Relaxed structures from a DFT study of interstitial K in ZnTe (F-43m)

They can include metastable forms and reference structures, such as a clean host or a free molecule. Learned potentials proposed many of the starting structures, and made any amorphous part.

A periodic cell (KTe27Zn27, charge +1), relaxed in r2SCAN+rVV10:
55
Lattice="9.1221 0 -9.1221 0 9.1221 -9.1221 9.1221 9.1221 0" pbc="T T T"
Te 13.658 13.665 -16.814
Te 10.621 10.613 -16.743
Te 16.707 16.701 -16.741
Te 10.63 7.574 -13.7
Te 7.586 10.638 -13.694
Te 13.66 10.557 -13.697
Te 10.556 13.674 -13.692
K 13.673 13.684 -13.69
Te 16.791 13.664 -13.696
Te 13.677 16.797 -13.692
Zn 9.116 9.115 -12.23
Zn 6.214 6.216 -12.051
Zn 12.021 12.049 -12.03
Te 10.631 4.536 -10.666
Te 13.663 7.58 -10.661
Te 4.543 10.633 -10.66
Te 16.707 10.615 -10.655
Te 7.58 13.667 -10.657
Te 10.627 16.703 -10.652
Te 7.672 7.662 -10.574
Te 10.565 10.562 -10.589
Te 13.679 13.67 -10.573
Zn 9.11 6.002 -9.133
Zn 6.009 9.11 -9.131
Zn 12.199 9.119 -9.132
Zn 15.216 12.127 -9.109
Zn 9.105 12.195 -9.132
Zn 12.127 15.208 -9.108
Te 10.548 7.659 -7.691
Te 7.648 10.556 -7.68
Te 7.584 4.537 -7.602
Te 4.542 7.577 -7.606
Te 13.672 10.631 -7.605
Te 10.636 13.66 -7.609
Zn 12.025 6.231 -6.213
Zn 6.193 12.039 -6.223
Zn 6.101 0.019 -6.116
Zn 9.101 3.011 -6.107
Zn 6.066 6.07 -6.087
Zn 3.005 9.092 -6.112
Zn 12.16 12.16 -6.083
Zn 9.132 15.208 -6.123
Zn 9.102 9.115 -6.043
Te 4.548 4.547 -4.571
Te 7.579 7.581 -4.572
Te 10.636 10.628 -4.575
Zn 6.066 3.039 -3.052
Zn 3.025 6.067 -3.057
Zn 9.08 6.094 -3.029
Zn 6.077 9.091 -3.037
Zn 12.123 9.135 -3.027
Zn 9.126 12.119 -3.035
Zn 3 3.005 -0.03
Zn 6.079 6.09 -0.038
Zn 9.102 9.101 -0.017

A periodic cell (KTe27Zn27, charge -1), relaxed in r2SCAN+rVV10:
55
Lattice="9.1221 0 -9.1221 0 9.1221 -9.1221 9.1221 9.1221 0" pbc="T T T"
Te 13.708 13.712 -16.788
Te 10.639 10.674 -16.705
Te 16.728 16.737 -16.728
Zn 12.137 9.137 -15.201
Te 10.65 7.605 -13.688
Te 7.592 10.649 -13.676
Te 13.684 10.602 -13.668
K 13.68 13.722 -13.67
Te 16.818 13.721 -13.68
Te 13.676 16.875 -13.657
Te 10.554 13.69 -13.643
Zn 12.154 6.089 -12.163
Zn 9.102 9.113 -12.209
Zn 9.124 3.061 -12.14
Zn 15.199 9.131 -12.139
Zn 6.196 6.269 -12.026
Zn 12.003 12.029 -12.021
Te 10.648 4.58 -10.629
Te 13.687 7.601 -10.639
Te 10.565 10.543 -10.555
Te 4.537 10.659 -10.617
Te 16.711 10.668 -10.629
Te 7.595 13.657 -10.632
Te 10.613 16.736 -10.617
Te 7.678 7.707 -10.528
Te 13.654 13.7 -10.536
Zn 9.112 0.044 -9.107
Zn 6.066 3.047 -9.094
Zn 12.15 3.064 -9.121
Zn 9.104 6.047 -9.102
Zn 6 9.122 -9.105
Zn 12.204 9.123 -9.109
Zn 9.111 12.166 -9.115
Zn 12.11 15.218 -9.088
Te 10.544 7.713 -7.66
Te 7.67 10.549 -7.656
Te 7.578 4.567 -7.569
Te 4.524 7.601 -7.571
Te 13.678 10.654 -7.584
Te 10.633 13.663 -7.589
Zn 12.011 6.236 -6.213
Zn 6.218 12.057 -6.225
Zn 6.091 0.029 -6.102
Zn 9.087 3.046 -6.07
Zn 0.022 6.105 -6.113
Zn 6.05 6.086 -6.065
Zn 12.148 12.159 -6.067
Zn 9.101 9.131 -6
Te 4.551 4.552 -4.541
Te 7.576 7.595 -4.529
Te 10.63 10.663 -4.53
Zn 2.993 0.039 -2.999
Zn 6.06 3.026 -3.034
Zn 9.078 6.092 -3.001
Zn 6.107 6.099 -0.032

A periodic cell (KTe27Zn27, atomic moments summing to 0.5 μB), relaxed in r2SCAN+rVV10:
55
Lattice="9.1221 0 -9.1221 0 9.1221 -9.1221 9.1221 9.1221 0" pbc="T T T"
Te 13.68 13.672 -16.811
Te 10.627 10.625 -16.736
Te 16.712 16.707 -16.743
Te 10.636 7.579 -13.704
Te 7.588 10.635 -13.7
Te 13.671 10.565 -13.689
Te 10.553 13.675 -13.675
K 13.673 13.685 -13.692
Te 16.804 13.668 -13.705
Te 13.677 16.826 -13.689
Zn 9.108 9.108 -12.228
Zn 6.204 6.22 -12.053
Zn 12.011 12.032 -12.027
Te 10.635 4.534 -10.663
Te 13.667 7.58 -10.66
Te 4.54 10.633 -10.656
Te 16.707 10.623 -10.654
Te 7.585 13.659 -10.654
Te 7.675 7.667 -10.569
Te 10.557 10.544 -10.581
Te 13.668 13.674 -10.563
Te 10.622 16.708 -10.649
Zn 9.108 6.009 -9.135
Zn 6.012 9.105 -9.137
Zn 12.194 9.113 -9.133
Zn 15.2 12.133 -9.117
Zn 9.105 12.177 -9.133
Zn 12.123 15.203 -9.111
Te 10.548 7.665 -7.692
Te 7.658 10.541 -7.686
Te 7.582 4.536 -7.602
Te 4.537 7.58 -7.604
Te 13.673 10.632 -7.607
Te 10.633 13.658 -7.61
Zn 12.024 6.23 -6.216
Zn 6.202 12.024 -6.237
Zn 9.1 3.019 -6.1
Zn 6.063 6.067 -6.093
Zn 3.014 9.101 -6.104
Zn 15.214 9.138 -6.119
Zn 12.152 12.151 -6.089
Zn 9.132 15.203 -6.123
Zn 9.104 9.11 -6.049
Te 4.549 4.543 -4.57
Te 7.578 7.581 -4.569
Te 10.633 10.63 -4.572
Zn 6.064 3.028 -3.054
Zn 3.023 6.066 -3.057
Zn 9.077 6.084 -3.031
Zn 6.073 9.095 -3.041
Zn 12.121 9.135 -3.031
Zn 9.122 12.128 -3.045
Zn 3.015 3.017 -0.025
Zn 6.081 6.082 -0.04
Zn 9.104 9.113 -0.013

A periodic cell (KTe27Zn27, atomic moments summing to 0.5 μB), relaxed in r2SCAN+rVV10 with forces of up to 0.12 eV/Å left:
55
Lattice="9.1221 0 -9.1221 0 9.1221 -9.1221 9.1221 9.1221 0" pbc="T T T"
Te 10.649 10.612 -16.773
Te 13.819 13.518 -16.781
Te 16.732 16.695 -16.768
Te 7.612 10.601 -13.753
Te 10.64 13.678 -13.787
Te 16.712 13.68 -13.751
Te 13.667 16.69 -13.787
Te 10.664 7.558 -13.727
Te 13.671 10.626 -13.733
Zn 12.145 12.176 -12.253
Zn 9.127 9.086 -12.227
Zn 6.113 12.122 -12.22
Zn 18.174 12.186 -12.173
Zn 15.178 15.202 -12.241
Zn 15.087 9.136 -12.111
Zn 3.167 9.22 -12.117
Zn 9.025 15.052 -12.083
Te 10.66 4.488 -10.703
Te 7.606 7.546 -10.725
Te 13.685 7.513 -10.663
Te 10.668 10.616 -10.748
Te 16.689 10.624 -10.656
Te 13.679 13.66 -10.717
Te 10.636 16.708 -10.69
Te 4.676 10.626 -10.596
Te 7.606 13.539 -10.592
Zn 9.151 6.019 -9.247
Zn 12.19 9.086 -9.25
Zn 12.18 15.193 -9.195
Zn 6.175 9.056 -9.104
Zn 9.206 12.063 -9.124
Zn 15.185 12.168 -9.148
Zn 6.11 15.159 -9.148
Te 10.71 7.522 -7.883
Te 7.614 4.559 -7.672
Te 4.558 7.574 -7.654
Te 13.67 10.607 -7.687
Te 10.663 13.679 -7.667
Te 7.788 10.465 -7.614
Zn 12.262 5.992 -6.404
Zn 6.053 6.031 -6.163
Zn 15.196 9.118 -6.153
Zn 12.23 12.199 -6.187
Zn 9.11 3.025 -6.148
Zn 3.043 9.098 -6.121
Zn 6.234 11.991 -6.133
Zn 9.139 15.189 -6.128
Zn 8.127 10.08 -4.972
K 10.377 7.81 -4.895
Te 4.589 4.515 -4.601
Te 10.771 10.838 -4.5
Te 7.363 7.462 -4.427
Zn 3.05 6.027 -3.088
Zn 3.055 3.01 -0.043
Zn 9.112 9.115 -0.037

A periodic cell (KTe27Zn27, charge -1), relaxed in r2SCAN+rVV10 with forces of up to 0.10 eV/Å left:
55
Lattice="9.1221 0 -9.1221 0 9.1221 -9.1221 9.1221 9.1221 0" pbc="T T T"
Te 10.658 10.62 -16.772
Te 16.729 16.683 -16.778
Te 13.863 13.452 -16.742
Te 7.61 10.604 -13.753
Te 10.636 13.694 -13.776
Te 16.706 13.748 -13.765
Te 13.655 16.695 -13.793
Te 10.675 7.555 -13.726
Te 13.651 10.629 -13.705
Zn 9.131 9.081 -12.229
Zn 12.135 12.186 -12.242
Zn 15.173 15.231 -12.244
Zn 15.113 9.14 -12.104
Zn 9.009 15.073 -12.089
Te 10.602 4.394 -10.785
Te 13.685 7.497 -10.663
Te 7.608 7.552 -10.719
Te 10.67 10.615 -10.749
Te 13.68 13.676 -10.711
Te 10.635 16.743 -10.727
Te 4.686 10.628 -10.589
Te 16.65 10.626 -10.568
Te 7.613 13.54 -10.586
Zn 9.157 5.962 -9.311
Zn 12.194 9.08 -9.252
Zn 12.169 15.23 -9.211
Zn 6.043 3.064 -9.1
Zn 6.231 9.126 -9.08
Zn 9.176 12.034 -9.123
Zn 6.083 15.127 -9.132
Te 10.746 7.423 -7.933
Te 7.614 4.577 -7.661
Te 4.57 7.605 -7.668
Te 13.664 10.604 -7.676
Te 10.665 13.686 -7.693
Te 7.921 10.386 -7.581
Zn 12.294 5.954 -6.393
Zn 3.139 3.113 -6.199
Zn 6.043 6.054 -6.159
Zn 15.203 9.109 -6.155
Zn 9.116 3.029 -6.148
Zn 3.052 9.105 -6.111
Zn 6.356 11.892 -6.075
Zn 9.155 15.203 -6.142
K 10.321 7.859 -4.986
Zn 7.925 10.239 -4.731
Te 4.597 4.539 -4.606
Te 10.839 10.84 -4.579
Te 7.356 7.432 -4.413
Zn 8.963 12.051 -3.179
Zn 6.105 3.014 -3.096
Zn 3.027 6.001 -3.063
Zn 3.167 0.162 -3.044
Zn 3.056 3.044 -0.057
Zn 9.115 9.11 -0.028

A periodic cell (KTe64Zn64, charge +1), relaxed in r2SCAN+rVV10:
129
Lattice="-12.1628 0 12.1628 0 12.1628 12.1628 -12.1628 12.1628 0" pbc="T T T"
Zn -0.006 0.009 0.006
Zn -3.035 3.037 0.006
Zn -6.051 6.056 0.037
Zn -9.146 9.151 0.035
Zn -3.035 0.007 3.035
Zn -6.07 3.044 3.041
Zn -0.006 3.037 3.034
Zn -9.119 6.088 3.045
Zn -3.039 6.072 3.042
Zn -12.159 9.134 3.038
Zn -6.085 9.122 3.046
Zn -9.131 12.163 3.041
Te -4.562 4.563 4.563
Te -7.601 7.602 4.562
Te -10.64 10.64 4.561
Te -13.682 13.683 4.559
Zn -6.048 0.043 6.053
Zn -9.119 3.048 6.084
Zn -3.039 3.045 6.07
Zn -12.153 6.086 6.082
Zn -6.081 6.087 6.082
Zn -0.033 6.059 6.055
Zn -15.163 9.149 6.051
Zn -9.121 9.124 6.08
Zn -3.046 9.122 6.084
Zn -12.161 12.165 6.068
Zn -6.084 12.158 6.083
Zn -9.147 15.17 6.055
Te -7.601 4.562 7.601
Te -10.64 7.602 7.602
Te -4.561 7.602 7.602
Te -13.671 10.644 7.597
Te -7.601 10.64 7.601
Te -16.718 13.695 7.6
Te -10.645 13.674 7.598
Te -13.692 16.723 7.598
Zn -12.161 3.042 9.131
Zn -6.085 3.05 9.119
Zn -15.165 6.053 9.148
Zn -9.121 6.083 9.12
Zn -3.046 6.088 9.119
Zn -12.158 9.122 9.119
Zn -6.081 9.124 9.121
Zn -15.169 12.195 9.091
Zn -9.119 12.162 9.118
Zn -3.042 12.164 9.131
Zn -12.192 15.178 9.089
Zn -6.056 15.171 9.144
Zn -9.15 0.039 9.152
Zn -0.038 9.155 9.151
Zn -18.091 9.274 9.261
Zn -9.27 18.113 9.277
Te -10.64 4.561 10.64
Te -13.672 7.598 10.645
Te -7.601 7.602 10.64
Te -10.636 10.638 10.638
Te -4.561 10.641 10.641
Te -19.766 13.693 10.645
Te -13.682 13.685 10.649
Te -7.597 13.674 10.644
Te -16.726 16.728 10.638
Te -13.692 19.768 10.645
Te -16.629 10.729 10.733
Te -10.727 16.634 10.729
Zn -9.131 3.043 12.161
Zn -12.161 6.072 12.161
Zn -6.084 6.087 12.154
Zn -15.17 9.091 12.194
Zn -9.119 9.122 12.158
Zn -3.041 9.134 12.161
Zn -18.273 12.195 12.192
Zn -12.153 12.158 12.152
Zn -6.07 12.166 12.16
Zn -15.211 15.214 12.156
Zn -9.089 15.177 12.192
Zn -12.191 18.275 12.191
Te -13.682 4.559 13.683
Te -16.719 7.599 13.695
Te -10.645 7.598 13.673
Te -19.766 10.645 13.693
Te -7.597 10.645 13.673
Te -13.682 10.652 13.683
Te -22.805 13.683 13.683
Te -16.718 13.683 13.682
Te -10.648 13.684 13.683
Te -4.559 13.683 13.683
Te -19.766 16.722 13.672
Te -13.682 16.72 13.683
Te -7.596 16.722 13.694
Te -16.721 19.767 13.672
Te -10.643 19.768 13.691
Te -13.682 22.806 13.683
Zn -9.148 6.056 15.167
Zn -12.194 9.092 15.172
Zn -6.054 9.149 15.165
Zn -15.212 12.16 15.211
Zn -9.091 12.195 15.171
Zn -18.277 15.176 15.173
Zn -12.157 15.214 15.21
Zn -15.176 18.277 15.173
Te -10.732 10.73 16.633
Te -16.638 16.635 16.637
Te -19.764 19.765 16.639
Te -13.692 7.598 16.722
Te -16.727 10.638 16.728
Te -19.767 13.673 16.722
Te -13.683 13.684 16.718
Te -7.597 13.693 16.721
Te -22.806 16.722 16.721
Te -10.637 16.727 16.727
Te -13.67 19.766 16.719
Te -16.72 22.806 16.721
Zn -9.267 9.281 18.106
Zn -18.101 18.102 18.094
Zn -12.194 12.197 18.273
Zn -15.176 15.177 18.276
Te -13.692 10.646 19.767
Te -16.721 13.672 19.767
Te -10.643 13.692 19.767
Te -19.766 16.64 19.766
Te -13.67 16.72 19.766
Te -22.891 19.767 19.768
K -19.764 19.765 19.764
Te -16.635 19.76 19.762
Te -19.76 22.893 19.766
Te -13.683 13.683 22.806
Te -16.72 16.72 22.807
Te -22.806 22.808 22.809
Te -19.759 19.764 22.891

A periodic cell (KTe64Zn64, charge -1), relaxed in r2SCAN+rVV10:
129
Lattice="-12.1628 0 12.1628 0 12.1628 12.1628 -12.1628 12.1628 0" pbc="T T T"
Zn -9.036 9.089 0.067
Zn -9.114 6.092 3.047
Zn -12.134 15.141 3.027
Zn -6.075 3.057 3.062
Zn -12.149 9.118 3.059
Zn -9.058 12.134 3.08
Zn -15.202 12.155 3.051
Te -4.549 4.571 4.561
Te -7.594 7.605 4.557
Te -10.621 10.619 4.579
Te -13.674 13.664 4.575
Zn -9.105 3.045 6.085
Zn -3.04 3.044 6.077
Zn -6.148 6.024 6.062
Zn -12.143 6.064 6.096
Zn -15.193 9.105 6.09
Zn -9.113 9.098 6.111
Zn -5.835 11.94 6.144
Zn -12.149 12.141 6.087
Zn -9.003 15.075 6.09
K -1.882 7.938 7.222
Zn -4.238 10.251 7.461
Te -7.612 4.514 7.62
Te -10.626 7.569 7.62
Te -13.667 10.618 7.612
Te -7.64 10.631 7.639
Te -16.712 13.668 7.6
Te -10.646 13.679 7.606
Te -13.683 16.743 7.585
Te -4.849 7.407 7.812
Zn -9.124 6.037 9.145
Zn -15.182 6.056 9.13
Zn -18.23 9.11 9.122
Zn -12.144 9.096 9.134
Zn -15.195 12.146 9.123
Zn -3.201 12.058 9.052
Zn -21.25 12.157 9.128
Zn -9.146 12.162 9.136
Zn -18.242 15.172 9.128
Zn -12.168 15.221 9.109
Zn -6.178 9.151 9.257
Zn -15.334 18.125 9.251
Te -10.635 4.493 10.649
Te -16.699 10.613 10.648
Te -13.666 13.67 10.634
Te -7.599 13.678 10.646
Te -10.645 16.727 10.642
Te -13.693 19.796 10.621
Te -7.645 7.538 10.719
Te -13.657 7.568 10.652
Te -10.632 10.621 10.655
Te -19.725 13.641 10.67
Te -4.622 10.639 10.791
Te -16.744 16.599 10.761
Zn -3.012 15.129 12.128
Zn -12.175 18.269 12.139
Zn -12.139 6.031 12.162
Zn -15.178 9.091 12.173
Zn -9.126 9.095 12.184
Zn -18.202 12.127 12.196
Zn -12.146 12.153 12.157
Zn -0.014 12.165 12.163
Zn -15.167 15.119 12.239
Zn -21.271 15.158 12.179
Zn -9.117 15.203 12.161
Zn -18.256 18.204 12.214
Zn -15.211 21.274 12.207
Zn -6.122 12.186 12.257
Te -13.645 4.452 13.63
Te -10.59 7.534 13.662
Te -16.716 7.567 13.664
Te -19.694 10.603 13.736
Te -13.652 10.631 13.658
Te -7.628 10.625 13.716
Te -22.767 13.612 13.7
Te -16.684 13.613 13.744
Te -10.64 13.684 13.684
Te -4.558 13.694 13.717
Te -19.733 16.642 13.721
Te -13.672 16.732 13.68
Te -7.6 16.722 13.685
Te -16.726 19.736 13.71
Te -10.642 19.758 13.686
Te -13.672 22.792 13.705
Zn -15.18 5.982 15.086
Zn -12.102 9.093 15.112
Zn -9.136 12.156 15.215
Zn -12.162 15.213 15.204
Zn -21.243 18.198 15.202
Zn -15.199 18.229 15.218
Zn -18.247 21.276 15.215
Zn -18.138 9.128 15.259
Zn -15.184 12.071 15.252
Zn -18.229 15.117 15.26
Te -13.564 7.449 16.434
Te -10.642 10.622 16.701
Te -13.669 13.684 16.712
Te -7.598 13.677 16.724
Te -22.674 16.567 16.695
Te -16.713 16.705 16.726
Te -10.629 16.718 16.723
Te -19.757 19.741 16.733
Te -13.669 19.745 16.736
Te -16.717 22.787 16.735
Te -16.484 10.427 16.756
Te -19.637 13.529 16.802
Zn -12.066 5.973 18.007
Zn -9.128 9.118 18.232
Zn -12.035 12.265 18.193
Zn -15.168 15.219 18.247
Zn -18.228 18.225 18.246
Zn -18.244 24.319 18.243
Te -22.829 19.747 19.726
Te -10.571 13.714 19.786
Te -16.731 13.771 19.759
Te -19.77 16.722 19.763
Te -13.648 16.705 19.783
Te -16.707 19.74 19.773
Te -19.757 22.783 19.76
Te -13.425 10.903 19.862
Zn -12.187 15.132 21.316
Zn -18.251 15.236 21.296
Zn -21.309 18.249 21.258
Zn -24.185 21.449 21.355
Te -13.733 13.59 22.775
Te -16.702 16.702 22.819
Te -19.759 19.74 22.79
Te -22.685 22.825 22.918
Zn -18.232 18.23 24.315

A periodic cell (KTe64Zn64, atomic moments summing to 0.5 μB), relaxed in r2SCAN+rVV10:
129
Lattice="-12.1628 0 12.1628 0 12.1628 12.1628 -12.1628 12.1628 0" pbc="T T T"
Zn -0.009 0.018 0.024
Zn -9.06 9.105 0.052
Zn -3.045 0.007 3.042
Zn -6.081 3.056 3.046
Zn -9.119 6.083 3.039
Zn -12.159 9.125 3.045
Zn -12.151 15.161 3.017
Zn -6.027 9.096 3.067
Zn -9.081 12.143 3.063
Te -4.551 4.577 4.545
Te -7.605 7.603 4.557
Te -10.634 10.634 4.566
Te -13.682 13.68 4.565
Zn -6.136 6.038 6.046
Zn -9.112 3.043 6.078
Zn -3.055 3.044 6.066
Zn -12.156 6.08 6.084
Zn -15.199 9.121 6.082
Zn -9.125 9.114 6.09
Zn -12.159 12.159 6.079
Zn -9.042 15.125 6.106
Zn -4.045 10.125 7.212
K -1.768 7.836 7.304
Te -7.609 4.532 7.609
Te -10.637 7.589 7.608
Te -13.676 10.636 7.602
Te -7.621 10.646 7.609
Te -16.72 13.679 7.596
Te -10.646 13.682 7.605
Te -13.676 16.725 7.571
Te -4.806 7.482 7.781
Zn -9.09 0.018 9.109
Zn -15.197 6.08 9.122
Zn -9.121 6.065 9.126
Zn -18.24 9.124 9.115
Zn -12.157 9.116 9.124
Zn -15.2 12.16 9.116
Zn -9.133 12.172 9.126
Zn -18.253 15.176 9.116
Zn -12.164 15.219 9.108
Zn -6.207 9.152 9.238
Zn -3.098 12.243 9.194
Zn -15.313 18.112 9.257
Te -10.626 4.531 10.639
Te -13.668 7.586 10.643
Te -16.713 10.634 10.634
Te -10.631 10.635 10.641
Te -13.671 13.683 10.626
Te -7.604 13.687 10.642
Te -10.644 16.73 10.633
Te -13.685 19.777 10.647
Te -7.648 7.562 10.711
Te -4.591 10.656 10.688
Te -19.742 13.661 10.66
Te -16.765 16.616 10.745
Zn -12.147 12.169 12.142
Zn -12.143 6.059 12.154
Zn -15.192 9.114 12.152
Zn -9.128 9.122 12.181
Zn -3.054 9.135 12.179
Zn -18.216 12.145 12.176
Zn -6.103 12.187 12.201
Zn -15.167 15.136 12.221
Zn -21.27 15.189 12.171
Zn -9.123 15.213 12.156
Zn -3.045 15.201 12.162
Zn -18.252 18.233 12.201
Zn -12.153 18.25 12.159
Te -13.652 4.5 13.642
Te -13.656 10.641 13.648
Te -16.719 7.58 13.654
Te -10.591 7.562 13.653
Te -19.711 10.622 13.72
Te -7.608 10.644 13.694
Te -22.767 13.646 13.691
Te -16.694 13.631 13.724
Te -10.639 13.687 13.676
Te -4.566 13.693 13.694
Te -19.731 16.676 13.702
Te -13.677 16.731 13.68
Te -7.602 16.726 13.678
Te -16.72 19.76 13.689
Te -10.639 19.762 13.687
Te -13.686 22.803 13.69
Zn -15.18 6.024 15.107
Zn -12.111 9.102 15.108
Zn -6.083 9.126 15.204
Zn -15.16 12.118 15.226
Zn -9.127 12.167 15.204
Zn -18.221 15.158 15.231
Zn -12.149 15.219 15.194
Zn -21.24 18.229 15.185
Zn -15.201 18.241 15.209
Te -13.6 7.515 16.477
Te -16.594 10.525 16.726
Te -10.652 10.633 16.697
Te -13.674 13.702 16.71
Te -7.601 13.686 16.716
Te -22.679 16.592 16.662
Te -16.718 16.717 16.726
Te -10.635 16.724 16.724
Te -19.76 19.764 16.725
Te -13.677 19.761 16.724
Te -16.72 22.802 16.725
Te -19.7 13.615 16.756
Zn -12.061 5.99 17.975
Zn -9.123 9.141 18.224
Zn -18.135 12.052 18.223
Zn -12.096 12.237 18.19
Zn -6.081 12.169 18.233
Zn -15.192 15.212 18.247
Zn -18.236 18.246 18.24
Te -22.809 19.759 19.727
Te -16.736 13.709 19.758
Te -10.61 13.701 19.769
Te -19.763 16.731 19.763
Te -13.675 16.722 19.766
Te -16.719 19.761 19.764
Te -19.757 22.803 19.753
Te -13.553 10.883 19.901
Zn -18.253 15.219 21.287
Zn -12.162 15.196 21.286
Zn -21.296 18.253 21.267
Zn -24.193 21.418 21.393
Te -13.674 13.707 22.842
Te -16.723 16.72 22.801
Te -19.767 19.759 22.79
Te -22.705 22.857 22.899
Zn -18.249 18.241 24.308

A periodic cell (KTe27Zn27, charge +1), relaxed in HSE06:
55
Lattice="9.1221 0 -9.1221 0 9.1221 -9.1221 9.1221 9.1221 0" pbc="T T T"
Te 13.658 13.665 -16.814
Te 10.621 10.613 -16.743
Te 16.707 16.701 -16.741
Te 10.63 7.574 -13.7
Te 7.586 10.638 -13.694
Te 13.66 10.557 -13.697
Te 10.556 13.674 -13.692
K 13.673 13.684 -13.69
Te 16.791 13.664 -13.696
Te 13.677 16.797 -13.692
Zn 9.116 9.115 -12.23
Zn 6.214 6.216 -12.051
Zn 12.021 12.049 -12.03
Te 10.631 4.536 -10.666
Te 13.663 7.58 -10.661
Te 4.543 10.633 -10.66
Te 16.707 10.615 -10.655
Te 7.58 13.667 -10.657
Te 10.627 16.703 -10.652
Te 7.672 7.662 -10.574
Te 10.565 10.562 -10.589
Te 13.679 13.67 -10.573
Zn 9.11 6.002 -9.133
Zn 6.009 9.11 -9.131
Zn 12.199 9.119 -9.132
Zn 15.216 12.127 -9.109
Zn 9.105 12.195 -9.132
Zn 12.127 15.208 -9.108
Te 10.548 7.659 -7.691
Te 7.648 10.556 -7.68
Te 7.584 4.537 -7.602
Te 4.542 7.577 -7.606
Te 13.672 10.631 -7.605
Te 10.636 13.66 -7.609
Zn 12.025 6.231 -6.213
Zn 6.193 12.039 -6.223
Zn 6.101 0.019 -6.116
Zn 9.101 3.011 -6.107
Zn 6.066 6.07 -6.087
Zn 3.005 9.092 -6.112
Zn 12.16 12.16 -6.083
Zn 9.132 15.208 -6.123
Zn 9.102 9.115 -6.043
Te 4.548 4.547 -4.571
Te 7.579 7.581 -4.572
Te 10.636 10.628 -4.575
Zn 6.066 3.039 -3.052
Zn 3.025 6.067 -3.057
Zn 9.08 6.094 -3.029
Zn 6.077 9.091 -3.037
Zn 12.123 9.135 -3.027
Zn 9.126 12.119 -3.035
Zn 3 3.005 -0.03
Zn 6.079 6.09 -0.038
Zn 9.102 9.101 -0.017

A periodic cell (KTe27Zn27, net moment 1 μB), relaxed in HSE06:
55
Lattice="9.1221 0 -9.1221 0 9.1221 -9.1221 9.1221 9.1221 0" pbc="T T T"
Te 10.649 10.61 -16.771
Te 13.816 13.514 -16.797
Te 16.734 16.693 -16.77
Te 7.611 10.601 -13.753
Te 10.639 13.679 -13.786
Te 16.713 13.682 -13.75
Te 13.665 16.695 -13.784
Te 10.663 7.557 -13.725
Te 13.668 10.627 -13.735
Zn 12.148 12.18 -12.251
Zn 9.128 9.089 -12.224
Zn 6.109 12.12 -12.225
Zn 18.183 12.193 -12.168
Zn 15.176 15.202 -12.242
Zn 15.09 9.134 -12.111
Zn 3.176 9.224 -12.108
Zn 9.025 15.045 -12.077
Te 10.664 4.498 -10.696
Te 13.678 7.513 -10.66
Te 7.602 7.551 -10.73
Te 10.669 10.618 -10.748
Te 16.692 10.626 -10.651
Te 13.679 13.664 -10.714
Te 10.636 16.713 -10.701
Te 4.682 10.625 -10.59
Te 7.6 13.532 -10.59
Zn 9.142 6.024 -9.244
Zn 12.183 9.091 -9.239
Zn 6.109 15.161 -9.151
Zn 12.176 15.196 -9.198
Zn 6.174 9.052 -9.103
Zn 9.207 12.062 -9.121
Zn 15.186 12.171 -9.144
Te 10.699 7.512 -7.865
Te 7.613 4.557 -7.665
Te 4.552 7.575 -7.655
Te 13.672 10.608 -7.679
Te 10.661 13.682 -7.667
Te 7.786 10.466 -7.62
Zn 12.27 5.984 -6.406
Zn 6.05 6.034 -6.166
Zn 15.2 9.115 -6.154
Zn 12.222 12.197 -6.189
Zn 9.11 3.022 -6.149
Zn 3.041 9.097 -6.119
Zn 6.227 12 -6.142
Zn 9.14 15.191 -6.127
Zn 8.13 10.083 -4.982
K 10.394 7.801 -4.905
Te 4.59 4.513 -4.609
Te 10.774 10.824 -4.5
Te 7.381 7.458 -4.433
Zn 3.051 6.026 -3.091
Zn 3.049 3.007 -0.046
Zn 9.114 9.113 -0.037

A periodic cell (KTe27Zn27, charge -1), relaxed in HSE06:
55
Lattice="9.1221 0 -9.1221 0 9.1221 -9.1221 9.1221 9.1221 0" pbc="T T T"
Te 10.659 10.619 -16.771
Te 13.859 13.448 -16.752
Te 16.732 16.685 -16.779
Te 7.611 10.604 -13.753
Te 10.634 13.698 -13.778
Te 16.707 13.76 -13.763
Te 13.647 16.698 -13.794
Te 10.677 7.557 -13.726
Te 13.649 10.63 -13.701
Zn 9.133 9.081 -12.228
Zn 12.136 12.191 -12.244
Zn 15.169 15.234 -12.247
Zn 15.106 9.135 -12.091
Zn 9.011 15.069 -12.08
Te 10.602 4.396 -10.779
Te 10.671 10.617 -10.752
Te 13.673 7.485 -10.657
Te 7.605 7.553 -10.725
Te 13.679 13.68 -10.709
Te 10.638 16.751 -10.732
Te 4.69 10.627 -10.585
Te 16.646 10.628 -10.556
Te 7.608 13.536 -10.586
Zn 9.151 5.965 -9.309
Zn 12.188 9.084 -9.246
Zn 12.168 15.236 -9.214
Zn 6.041 3.069 -9.095
Zn 6.23 9.117 -9.085
Zn 9.182 12.04 -9.122
Zn 6.084 15.127 -9.131
Te 10.748 7.415 -7.929
Te 7.615 4.577 -7.656
Te 4.566 7.606 -7.669
Te 13.666 10.601 -7.673
Te 10.67 13.695 -7.694
Te 7.91 10.391 -7.604
Zn 12.298 5.948 -6.396
Zn 3.141 3.115 -6.201
Zn 6.043 6.057 -6.163
Zn 15.203 9.106 -6.155
Zn 9.117 3.029 -6.149
Zn 3.053 9.109 -6.109
Zn 6.356 11.9 -6.074
Zn 9.156 15.206 -6.14
K 10.322 7.864 -4.99
Zn 7.934 10.218 -4.747
Te 4.602 4.54 -4.608
Te 10.863 10.84 -4.572
Te 7.352 7.413 -4.403
Zn 8.958 12.046 -3.182
Zn 6.103 3.012 -3.099
Zn 3.023 5.994 -3.067
Zn 3.179 0.164 -3.039
Zn 3.053 3.04 -0.06
Zn 9.116 9.114 -0.027
